Computed values

Q: What does r²SCAN+D3 give for AlNdO₃ perovskite (space group R3̄c)?
A: The static ε_r is 22.5.
When it is measured, the static permittivity is 22 (powder, microwave permittivity).

Task: estimate the PBE0 result for Br₂CuO₂Sr₂ (space group I4/mmm).
Answer: static ε_r 7.7

Task: estimate the RPBE result for alpha-MoO₄Zn (remark: it relaxed far from the starting structure).
Answer: static ε_r 10.1
In the lab, it shows a static permittivity of 8.67 (ceramic, microwave frequency).

Task: estimate the r²SCAN result for perovskite F₃KZn (space group Pm3̄m).
Answer: static ε_r 8.4
In experiments on it, the static permittivity is 8.85.

Task: estimate the r²SCANh result for hexagonal GaN.
Answer: static ε_r 9.6
Experimentally, it has a static permittivity of 8.9 (300 K).

Q: What does r²SCAN give for chalcopyrite As₂SiZn?
A: The static ε_r is 12.6.

Task: estimate the HSE06+D3 result for Ca₂InNbO₆ (space group P2₁/c).
Answer: static ε_r 24.7
In the lab, Ca(In0.5Nb0.5)O3 (alloy, perovskite) shows a static permittivity of 30 (ceramic, microwave frequency).

Q: What does revPBE+D3 give for Ca3Al2Si3O12 (space group Ia-3d)?
A: The static ε_r is 9.0.
Experimentally, it has a static permittivity of 8.53 (grossular, 298 K).

Task: estimate the r²SCAN+rVV10 result for β-GaS.
Answer: static ε_r 8.0
Measurements on it find a static permittivity of 8.63 (average over crystal directions).

Task: estimate the HSE06+D3 result for HfO₃Pb (space group Pbam).
Answer: static ε_r 80.0
Experiment gives it a static permittivity of 390 (300 K, at 100 kHz).

Task: estimate the PBE0 result for rutile MnF2 (space group P42/mnm).
Answer: static ε_r 7.5

Q: What does PBE give for cadmoselite (CdSe)?
A: The static ε_r is 11.6.
Experimentally, it has a static permittivity of 10 (labelled high frequency).

Task: estimate the revPBE+D3 result for livingstonite HgS₈Sb₄.
Answer: static ε_r 70.1
When HgS8Sb4 (C2/c) is measured, the static permittivity is 105 (livingstonite, along c, 295 K, at 10 GHz).

Task: estimate the r²SCAN+D3, with HSE06's ε∞ result for orthorhombic ErFeO₃.
Answer: static ε_r 27.2

Task: estimate the revPBE+D3 result for Ag2MoO4 (space group Fd-3m) (remark: D3 may have made this false).
Answer: static ε_r 10.7
As measured, it has a static permittivity of 8.08 (ceramic, microwave frequency, sintered at 450 °C).

Q: What does LDA give for antimonselite (Sb₂Se₃)?
A: The static ε_r is 87.6.
In experiments on it, the static permittivity is 110 (at 10 GHz, approximate).